Computed values

PBE run on CoFe (P-6m2), (11-20) surface, 6.1 Å film (remark: doubtful) finished: vacuum work function = 4.5 eV
WC run on (010) ordered NbAs₀.₅P₀.₅ surface (Pc), film 14.3 angstroms in thickness finished: CBM depth below vacuum = 3.9 eV
LDA run on Pt₃TeS₂Se₃, freestanding sheet (remark: doubtful: it includes the strain energy of another functional's geometry) finished: formation enthalpy = -0.3 eV atom⁻¹
PBEsol run on Fe₂O₃ (R3̄c) finished: length of lattice vector a = 4.729 angstrom, unit-cell parameter c = 13.27 angstrom, ρ_calc = 6.191 g/cm^3, ⟨dNN⟩ = 1.880 angstrom, minimum distance between any two atoms = 1.880 angstrom [lab value: a = 5.04, c = 13.76 Å (hematite), density 5.24 g/cm³ (hexagonal)]
AM05 run on HfNbTi₂O₈ (Pmmm) finished: average DOS within approximately ±0.4 eV of the Fermi level = 0.407 states/eV per atom
r2SCAN+D3(BJ)-ATM run on antiferrodistortive SrTiO₃ finished: volume = 12 Å³/atom [lab value: volume 11.84 Å³/atom (diffraction)]
MS2 run on Au, (111) slab, thickness ≈ 7 Å, Fe substituted for the outermost Au finished: theoretical VBM–CBM gap = 0.0 eV
LDA run on Na₂Se₃ (Cmc2₁) finished: formation enthalpy = -0.7 eV atom⁻¹
PBE run on (112̄0) rhombohedral LiNbO₃ surface (R3c), film 7.7 angstroms in thickness finished: theoretical smallest valence-to-conduction band gap at the same k-point = 2.905 eV [lab value: bulk LiNbO3 (R3c): smallest direct gap 3.8 eV (single crystal, optical absorption)]
PET-OMAD-S (machine-learned potential) run on YScInN₃ (I4mm) finished: volume = 13 Å³/atom
r2SCAN run on SiWO4 (Cmmm) finished: average DOS within approximately ±0.2 eV of the Fermi level = 0.223 states/eV per atom
PBE+D2 run on GeSb₂Se₄, As(Se) defect (next to 3 Sb) in a sheet, doped with 6.25% arsenic, biaxially strained in-plane by +2.4% (remark: doubtful: the moment doesn't fit the electron count, so bands are partly filled on this k-mesh) finished: net μ_spin per cell = 0.682 μB, largest single-site spin moment (m_max) = 0.070 μB